Computed values

Compound & Space group & Theory & v$_L$ [km/s] & Transverse sound speed c$_T$ [km/s] & θ$_D$ [K] & observed \\
\hline
zinc blende GaP & - & revPBE+D3 & 6.13 & 3.56 & 431 & longitudinal speed of sound 6.3 km/s, transverse speed of sound 3.75 km/s, Debye temperature 450 K (zincblende, 0 K) \\
corundum-type V$_2$O$_3$ & - & r2SCAN+rVV10 & 8.11 & 4.27 & 661 & longitudinal speed of sound 7.517 km/s (α-Al2O3 type (trigonal), single crystal, 273 K, Hill average, ultrasonic pulse), transverse speed of sound 4.058 km/s (α-Al2O3 type (trigonal), single crystal, 273 K, Hill average, ultrasonic pulse), Debye temperature 625.2 K (α-Al2O3 type (trigonal), single crystal, 298 K, from elastic constants, from Hill average moduli, ultrasonic pulse) \\
La$_3$Te$_4$ & I-43d & r2SCAN+D4 & 3.60 & 1.88 & 196 & Debye temperature 205 K (calorimetric, low-temperature heat capacity) \\
Ga$_4$Mn & Im-3m & r2SCAN+rVV10 & 5.34 & 3.27 & 417 & Debye temperature 389 K (cubic PtHg4 type, calorimetric, relaxation calorimetry) \\